Calculated properties

Crystal, Symmetry, Case, Method, Result, expt.
SnS₂, -, "freestanding sheet, bilayer, one layer rotated by 180°, S over deeper-lying S", HSE06, ionization potential (IP) 7.30 eV, -
WTe₂, -, "freestanding sheet, 180°-twisted bilayer, Te-on-W stacking", PBEsol, ionization potential (IP) 4.72 eV, -
InS, -, "freestanding sheet, bilayer, parallel stacking, S over S", MS2, electron affinity (EA) 4.51 eV, -
InTe, -, freestanding sheet, r²SCAN+rVV10, ionization potential (IP) 5.74 eV, -
PdPtGeSi, Pm, (1+1) SL, PBE, mean atomic volume 16.0 Å³/atom, -
MoWGe₂Si₂, Amm2, (1+1) SL, PET-OMat-S (machine-learned potential), formation energy per atom -0.19 eV atom⁻¹, -
ZnCdC₂O₆, R32, (2+2) SL, MACE-MPA-0 (machine-learned potential), incompressibility 103 GPa, -
GeBrI, -, "freestanding sheet, bilayer, one layer rotated by 180°, I directly above I", HSE06, calculated energy band gap 2.70 eV, -
TiMoSeS, P3m1, -, r2SCAN, formation energy per atom -0.79 eV atom⁻¹, -
YScAlInN₄, Cm, (1+1) SL, MACE-MPA-0 (machine-learned potential), mean atomic volume 12.4 Å³/atom, -
Zr₃CN, R3m, -, PET-OMat-S (machine-learned potential), c44 61.34 GPa, -
PbBi2Te4, -, "sheet, two layers, parallel, Te over a deeper Te", rev-vdW-DF2, calculated smallest direct gap 0.592 eV, -
Ga2TeSe, -, "sheet, two layers, turned 180°, Te over Ga", HSE06, calculated smallest direct gap 1.716 eV, -
TiSe₂, I4̄2d, -, PBEsol, calculated energy band gap 1.01 eV, "TiSe2 (1T, normal state (1x1x1), P-3m1): band gap = 0.08 eV (300 K, ARPES)"
ZrSnS₃Te, P2, (2+2) SL, PBE0@PBE, calculated energy band gap 2.88 eV, -
Zr₂TaTiSi₄, Pm, (1+1) SL, PBEsol, formation energy per atom -0.85 eV atom⁻¹, -